rVV10 run on Hf₂PtSe₃STe₂ (space group Cm, #8), +1% equibiaxial strain in (001) finished: calculated direct band gap = 0.520 eV
DD-RSH-CAM run on Tl₂CdZnF₆ (space group Fm-3m, #225) finished: calculated direct band gap = 6.686 eV
LDA run on MgB₂GeN₄ (space group I-42m, #121) finished: calculated direct band gap = 3.282 eV
B3LYP run on Hg₂MgZn₃S₆ (space group Cm, #8), +4.5% [001]/[010] shear strain finished: calculated direct band gap = 2.088 eV
HSE06+D3 run on 2H-SnS₂ (space group P-3m1, #164), +2.25% [0001]/[11-20] shear strain finished: calculated direct band gap = 2.807 eV, total energy per atom referenced to zero strain = 0.217 meV per atom, shear stress τ = 0.129 GPa [lab value: unstrained SnS2 (P-3m1): smallest direct gap 2.88 eV (optical measurement)]
RS-DDH run on LuAsO₄ (space group P4/nbm, #125) finished: calculated direct band gap = 6.062 eV
HSE06 run on hexagonal delafossite YCuO₂, +1.6% equibiaxial strain in (10-10) finished: calculated direct band gap = 4.128 eV
HISS run on MgZn3S2Te2 (space group Amm2) finished: calculated direct band gap = 2.308 eV, orientationally averaged effective hole mass (harmonic average) = 0.369 m_0
PBEsol run on K2BeGeTe4 (space group I-4), +1% biaxial strain in the (001) plane finished: calculated direct band gap = 1.327 eV
revPBE0+SOC run on In₂Al₅As₄P₃ (space group R3m, #160) finished: calculated direct band gap = 2.348 eV
LC-ωPBE run on MgHg₃S₄ (space group C2/m, #12) finished: calculated direct band gap = 6.532 eV
r2SCAN run on BaSeBr (space group Immm, #71) finished: calculated direct band gap = 2.121 eV
r2SCAN+rVV10 run on ScAgTiS₄ (space group Imma, #74) (remark: doubtful: the gap is so narrow that the bands may be crossed or inverted) finished: calculated direct band gap = 0.041 eV
B3LYP run on Sc₃AlN₄ (space group Pm-3m, #221), ε_[001] = -1.5%, uniaxial finished: calculated direct band gap = 1.839 eV
evGW0@r2SCAN run on BaSr₂TiSn₂O₉ (space group P3m1, #156) finished: calculated direct band gap = 5.581 eV
evGW0@r2SCAN run on MgZn₃Te₄ (space group P-43m, #215) finished: calculated direct band gap = 2.698 eV [lab value: MgZn3Te4 (alloy, F-43m): band gap 2.4 eV (UV-vis-NIR transmittance)]
HSE06 run on Al₂B₅N₆P (space group R3m, #160), (0001)-plane biaxial strain: +3%, cell clamped out of plane finished: calculated direct band gap = 2.171 eV, total energy per atom referenced to zero strain = 27.83 meV per atom, ⟨σ∥⟩ (tension positive) = 17.54 GPa
HSE06 run on rock-salt NaCl, +0.8% equibiaxial strain in (110) finished: calculated direct band gap = 6.483 eV [lab value: unstrained NaCl (NaCl type, Fm-3m): band gap 8.5 eV]
HSE06 run on Pb₃SnTi₂O₉ (space group P4mm, #99) (remark: doubtful: two programs disagree under PBEsol) finished: calculated direct band gap = 3.532 eV
LDA run on MgCd2Zn2Te5 (space group R3m) finished: calculated direct band gap = 0.812 eV
MN15-L run on ZnGeO₃ ilmenite, +3% equibiaxial strain in (11-20) finished: calculated direct band gap = 3.189 eV
DD-r2SCANH+SOC run on Na₂Ag₂TiSe₄ (space group C222, #21) finished: calculated direct band gap = 2.576 eV
DD-r2SCANH run on Na2TaBiO6 (space group R3), -0.8% biaxial strain in the (10-10) plane finished: calculated direct band gap = 3.679 eV
GW (G0W0 from PBEsol) run on 3R-InSe, at 3 GPa finished: calculated direct band gap = 1.109 eV [lab value: InSe (rhombohedral, R3m) at ambient pressure: smallest direct gap 1.35 eV]